DFT results

Within PBEsol, tetragonal Ge2SiC (P-4m2, #115) is found to have a density of states within about 0.2 eV of the Fermi level of 0.069 states/eV per atom, a shear modulus (Hill average) of 74.59 GPa, a Young's modulus (Hill average) of 182.8 GPa, an elastic constant C11 of 200.3 GPa, an elastic constant C12 of 55.65 GPa and an elastic constant C13 of 70.84 GPa.
3C-SiC (F-43m) (+2% biaxial strain in the (110) plane) was studied in SCAN, where its volume equals 10.7 Å³ per atom. Experimentally, unstrained SiC (F-43m) has a volume of 10.35 Å³/atom (diffraction).
B4 ZnO was studied in WC, where its calculated band gap equals 0.71 eV. Experiment gives it a band gap of 3.37 eV (wurtzite).
Within PBEsol, cubic In3ZrN4 (Pm-3m, #221) is found to have a formation energy of -0.25 eV per atom.
Within PBEsol, B2 CoAl (Pm-3m) (+2.25% uniaxial strain along [110]) is found to have a lowest optical phonon at the zone centre (negative if imaginary) of 314.5 cm⁻¹, an electron-phonon coupling constant λ of 0.068 and an electrons' mean free path at 300 K of 59.71 nm.
Within PBEsol, ε-CoSi is found to have a longitudinal speed of sound in a polycrystal of 7.763 km/s, a transverse speed of sound in a polycrystal of 4.323 km/s and an elastic Debye temperature of 653.4 K. As measured, CoSi (P213) has a Debye temperature of 625 K (single crystal, from elastic constants, from measured low-temperature elastic constants).
rhombohedral V2NbB6 (R-3m, #166) was studied in PBEsol, where its density of states within about 0.4 eV of the Fermi level equals 0.417 states/eV per atom, its shear modulus (Hill average) equals 234.0 GPa, its Young's modulus (Hill average) equals 555.9 GPa, its highest zone-centre vibration of the computed cell equals 927.0 cm⁻¹, its energy of mixing from NbB2 and VB2 in the P6/mmm structure equals 34.76 meV/atom and its Poisson's ratio (Hill average) equals 0.188.
trigonal CuLuS2 (P3m1, #156) was studied in PET-MAD-S 1.6 (machine-learned potential), where its mean lattice thermal conductivity at 300 K equals 5.064 W/(m K), its lattice thermal conductivity across the c axis at 300 K equals 5.737 W/(m K), its lattice thermal conductivity along the c axis at 300 K equals 3.717 W/(m K) and its mean lattice thermal conductivity at 300 K with a single isotope of each element equals 5.082 W/(m K).
hcp Sc was studied in PBE, where its density of states within about 0.2 eV of the Fermi level equals 1.995 states/eV per atom, its mean Fermi velocity equals 2.334 10⁵ m/s, its shear modulus (Hill average) equals 30.24 GPa, its Young's modulus (Hill average) equals 76.77 GPa, its elastic constant C11 equals 99.56 GPa and its elastic constant C12 equals 39.66 GPa. Experimentally, it has a shear modulus of 29.1 GPa (hexagonal), a Young's modulus of 75.2 GPa (α, hcp, 300 K), a C11 of 98.6 GPa (single crystal, 300 K) and a C12 of 39.7 GPa (295 K, measured values compiled by Hearmon).
cubic AlSb was studied in HSEsol, where its calculated smallest direct gap equals 2.302 eV. In the lab, AlSb (F-43m) shows a smallest direct gap of 2.22 eV (300 K, optical).
tetragonal Al2ScN3 (I-4m2, #119) was studied in r2SCAN, where its shear modulus (Hill average) equals 76.97 GPa, its Young's modulus (Hill average) equals 203.0 GPa, its elastic constant C11 equals 350.6 GPa, its elastic constant C12 equals 54.36 GPa and its elastic constant C13 equals 152.4 GPa.
AuGa2 (Fm-3m) (+2.4% uniaxial strain along [001]) was studied in WC, where its density of states within about 0.2 eV of the Fermi level equals 0.309 states/eV per atom, its mean Fermi velocity equals 11.25 10⁵ m/s, its energy relative to the unstrained cell equals 1.072 meV/atom and its uniaxial stress, positive in tension equals 0.780 GPa.